DFT results

crystal; symmetry; case; method; remark; result; lab value
CuLaS2; P2_1/c, No. 14; -; r²SCAN; -; average volume per atom 21 A^3/atom; volume 20.70 Å³/atom (diffraction)
Nb3SrO6; P6_3/mcm, No. 193; -; r²SCAN; -; net magnetization 0.0 Bohr magnetons per atom; -
Fe2LiF6; P4_2/mnm, No. 136; -; r²SCAN; -; "shear modulus 40 GPa; Young's modulus of elasticity 104 GPa"; -
Al2Ca3B14; I4/mmm, No. 139; no spin; r²SCAN; -; "ρ 2.59 g/cm^3; cohesive energy (E_coh) 5.67 eV atom⁻¹; DOS at E_F 0.13 per eV per atom"; -
Mn3O8H4; R3m, No. 160; -; r2SCAN+U; -; formation energy from the elements -1.4 eV atom⁻¹; -
Nd2O2S; P-3m1, No. 164; -; GGA-PBE; 4f moments left out; net magnetization 0.0 Bohr magnetons per atom; -
Ga2Sc; P6/mmm, No. 191; -; r²SCAN; -; net magnetization 0.0 Bohr magnetons per atom; -
Nb2C2H; P6_3/mmc, No. 194; -; r²SCAN; -; net magnetization 0.0 Bohr magnetons per atom; -
Co7Fe6Y; R-3c, No. 167; -; r²SCAN; -; net magnetization 2.0 Bohr magnetons per atom; -
Li4Ni3MnO8; R-3m; -; r²SCAN; the magnetic order is undecided; "highest magnetic moment on any atom 2.50 Bohr magnetons; magnetization 0.09 T; Fermi-level spin polarization magnitude 79 %; ferromagnetic stabilization energy relative to the lowest competing magnetic order 0.0 meV per magnetic atom"; -
cubic Rb2GeF6; -; -; HSE; -; net magnetization 0.0 Bohr magnetons per atom; -
Tl2SeO4; P-3m1; -; HSE; -; calculated band gap 4.0 eV; -
monoclinic CaSi2O5; -; -; GGA-PBE; -; formation energy from the elements -2.8 eV atom⁻¹; CaSi2O5 (P-1): formation enthalpy -2483 kJ/mol (by high-temperature oxide melt calorimetry)
Li2ScInBr6; P21; -; HSE; -; calculated band gap 3.1 eV; -
MoB; P-6m2, No. 187; -; r²SCAN; -; "ρ 7.81 g/cm^3; decomposition energy (negative if stable) 617 meV/atom; cohesive energy (E_coh) 5.82 eV atom⁻¹; DOS at E_F 0.85 per eV per atom"; MoB (α, tetragonal, I41/amd): density 8.77 g/cm³
YIr2In; Fm-3m; -; r²SCAN; -; average volume per atom 18 A^3/atom; -
ZrCdRbF7; Cmcm, No. 63; -; r²SCAN; -; average volume per atom 16 A^3/atom; -
wurtzite AlN; P6_3mc, No. 186; -; r2SCANh; -; calculated band gap 5.7 eV; band gap 6.0 eV (wurtzite, 300 K)
Co4Fe2TiSc; P4/mmm, No. 123; -; r²SCAN; -; net magnetization 1.4 Bohr magnetons per atom; -
FeHPO3; Cmc2_1, No. 36; -; r2SCAN+U; -; average volume per atom 12 A^3/atom; -
MnMgSbF7; P1, No. 1; -; r2SCAN+rVV10; -; net magnetization 0.0 Bohr magnetons per atom; -
ordered Sn0.25Si0.75S2; P1, No. 1; -; DD-RSH-CAM with spin-orbit coupling; -; calculated difference between the lowest direct and fundamental band gaps (E_dir − E_g) in DD-RSH-CAM 0.06 eV; -
MnKCl3; Pnma, No. 62; -; r2SCAN+U+rVV10; -; formation energy from the elements -1.9 eV atom⁻¹; MnKCl3 (phase not stated): formation enthalpy -1.938 eV/atom (298 K, solution calorimetry)
RbNaLu2Se4; R-3m; -; HSE; -; calculated minimum direct energy gap 3.70 eV; -
GdSr2NaTe4; R-3m, No. 166; -; r²SCAN; -; formation energy from the elements -1.7 eV atom⁻¹; -
GaLiH4; P3_121, No. 152; -; r²SCAN; -; bulk modulus B 9 GPa; -
MgAgPb; F-43m; -; r²SCAN; -; average volume per atom 24 A^3/atom; -
AuCuRb2Cl6; C2/m, No. 12; -; HSEsol; -; net magnetization 0.0 Bohr magnetons per atom; -
CsK2Bi; Fm-3m; -; r²SCAN; -; average volume per atom 42 A^3/atom; -
AuI2; C2/m; -; r2SCAN+D4; -; ρ 6.71 g/cm^3; -
MnMgF4; I4_1md, No. 109; -; r2SCAN+U; -; average volume per atom 12 A^3/atom; -
Ir3Ru3Th2B4; P6/mmm, No. 191; -; r²SCAN; -; formation energy from the elements -0.7 eV atom⁻¹; -